Calculated properties

crystal  space group  case  method  result  experimental value
Mg4NiRhPt2Sb4  I222  -  PET-OMat-S (machine-learned potential)  lowest optical phonon frequency at Γ (imaginary shown as negative) 40.14 cm-1  -
InBP<sub>2</sub>  P3m1  +0.75% (0001) biaxial strain  DFT (r2SCAN)  volume 18.4 Å³/atom  -
HMnOI  Pmc2<sub>1</sub>  under biaxial strain of -3% in the (010) plane, other dimensions fixed  hybrid DFT (HSE06)  magnetization M 0.00 Bohr magnetons per atom  -
yttrium monoselenide  Pm-3m  -  optB86b-vdW  DOS within ~0.2 eV of E<sub>F</sub> 0.944 states/eV per atom; ⟨v<sub>F</sub>⟩ 3.867 10⁵ m/s  -
hcp nickel  -  -  MEAM (force field)  bulk modulus B 187 GPa  Ni (fcc, Fm-3m): bulk modulus 188 GPa (0 K)
ZnSnBr<sub>6</sub>  R-3  -  DFT-PBEsol  VRH shear modulus G 14.16 GPa; VRH Young's modulus 35.80 GPa; elastic stiffness coefficient c<sub>11</sub> 37.61 GPa; elastic stiffness coefficient c<sub>12</sub> 11.50 GPa; elastic stiffness coefficient c<sub>13</sub> 19.96 GPa  -
Na5H4F  R-3m  +1% biaxial strain in the (0001) plane, other dimensions held  mBJ  average electron effective mass 0.66 m_0  -
Zr<sub>4</sub>TiNbN<sub>6</sub>  Amm2  -  DFT (r2SCAN)  ρ 7.149 g cm⁻³; mean distance to the closest neighbouring atom 2.228 Å; cell parameter a 5.445 Å; b-axis lattice constant 3.111 Å; cell parameter along the c axis 16.17 Å; mean distance d<sub>avg</sub> of the 6 nearest atoms from the Nb site 2.220 Å  -
PtIrNi2Al4  Amm2  -  DFT (r2SCAN)  ΔE<sub>f</sub> -0.85 eV/atom  -
MoAl<sub>2</sub>SbO<sub>8</sub>  Cmmm  with the lattice vectors of MoIn<sub>2</sub>SbO<sub>8</sub>  PBEsol+DMFT  largest paramagnetic-state d-shell local moment at long times 0.645 μ_B; largest equal-time local magnetic moment of any d shell 1.630 μ_B  -
V<sub>2</sub>OF<sub>5</sub>  C2  -2.4% (001) biaxial strain  DFT (r2SCAN)  first-shell F bond distance (max.) 1.964 Å; ε<sub>zz</sub> (z normal to the (001) plane) 1.197 %  -
NiWSb<sub>2</sub>  P6<sub>3</sub>/mmc  -  DFT (r2SCAN)  bulk modulus B 138 GPa  -
CaLaIr<sub>4</sub>As<sub>4</sub>  P4/mmm  +4.5% (001) biaxial strain  DFT (r2SCAN)  E<sub>strain</sub> 49.43 meV/atom; direction-averaged in-plane stress σ<sub>ip</sub> (positive for tension) 8.296 GPa  -
CsGdSeS  P2/m  -  r²SCAN0  computed band gap E<sub>g</sub> 3.40 eV  -
BaZnGa2Ge  F222  F222 order  DFT (r2SCAN)  ρ 6.206 g cm⁻³; mean distance to the closest neighbouring atom 2.792 Å; cell parameter a 6.493 Å; b-axis lattice constant 10.54 Å; cell parameter along the c axis 19.45 Å  -
TiRhPtCu  Pmmm  at 4.5 GPa  PET-OMat-S (machine-learned potential)  volume 13.8 Å³/atom  -
Ba<sub>3</sub>Nb<sub>2</sub>HfO<sub>9</sub>  P-3m1  -  DFT (r2SCAN)  volume 14.0 Å³/atom  -
GeSeS  P2/m  -  DFT (r2SCAN)  volume 23.6 Å³/atom  -
Ta<sub>2</sub>WSi<sub>3</sub>C<sub>6</sub>  P3m1  -  DFT (LDA)  DOS within ~0.4 eV of E<sub>F</sub> 0.269 states/eV per atom  -
Al<sub>3</sub>SbO<sub>7</sub>  R3m  -  evGW@r²SCAN  computed smallest valence-to-conduction band gap at the same k-point 5.590 eV  -
In<sub>3</sub>Al<sub>2</sub>P<sub>5</sub>  R3m  -1% (11-20) biaxial strain  DFT (r2SCAN)  computed smallest valence-to-conduction band gap at the same k-point 1.736 eV  In3Al2P5 (alloy, P63mc): band gap 2.23 eV (nanostructure, 300 K, photoluminescence)
Al<sub>5</sub>Sb<sub>3</sub>Se<sub>3</sub>  Pmm2  uniaxial ε_[010] = +2.4%, ε<sub>⊥</sub> = 0  r²SCAN+D4  computed band gap E<sub>g</sub> 1.18 eV  -
LiAgHgSiS4  Pc  -  DFT (r2SCAN)  average electron effective mass 0.29 m_0  -
CsAcTe<sub>2</sub>  P6<sub>3</sub>/mmc  -  SevenNet-l3i5 (machine-learned potential)  volume 46.8 Å³/atom  -
PtPd<sub>3</sub>P  C2/m  under biaxial strain of +2% in the (001) plane, other dimensions fixed  DFT (r2SCAN)  DOS within ~0.2 eV of E<sub>F</sub> 0.422 states/eV per atom; E<sub>strain</sub> 15.48 meV/atom; direction-averaged in-plane stress σ<sub>ip</sub> (positive for tension) 7.551 GPa  -
CaCu<sub>4</sub>SbAs  Cmmm  pressure: 12 GPa  OFR2  DOS within ~0.4 eV of E<sub>F</sub> 0.221 states/eV per atom  -
Fe2 Si2 U1  I4/mmm, No. 139  +2.25% biaxial strain parallel to (001), zero out-of-plane strain  SevenNet-l3i5 (machine-learned potential)  E<sub>strain</sub> 17.93 meV/atom; direction-averaged in-plane stress σ<sub>ip</sub> (positive for tension) 8.498 GPa  -
AgCo4  I4/m  on the lattice of RhCo4  DFT (r2SCAN)  computed band gap E<sub>g</sub> 0.00 eV  -
Fe<sub>5</sub>Pt<sub>4</sub>Ni  Pmmm  -  EAM (force field)  VRH shear modulus G 47.34 GPa; VRH Young's modulus 131.1 GPa; Poisson's ratio from the Hill-averaged bulk and shear moduli 0.384; v<sub>L</sub> (polycrystal) 4.114 km s⁻¹; transverse elastic wave velocity in the polycrystal 1.783 km s⁻¹; Debye characteristic temperature from elastic data 258.6 K  -
TiCoGeSi  Pmn2<sub>1</sub>  -  MACE-MPA-0 (machine-learned potential)  lowest optical phonon frequency at Γ (imaginary shown as negative) -63.84 cm-1  -
Mg<sub>6</sub>Co<sub>4</sub>ZnCdSi<sub>4</sub>  Cm  -  DFT (r2SCAN)  ρ 4.593 g cm⁻³; mean distance to the closest neighbouring atom 2.484 Å; cell parameter a 18.93 Å; b-axis lattice constant 3.983 Å; cell parameter along the c axis 6.916 Å; lattice angle β of the conventional cell 111.4 deg  -
K<sub>2</sub>SiAsP  Ima2  -0.8% [001] uniaxial strain  WC  computed band gap E<sub>g</sub> 1.05 eV  -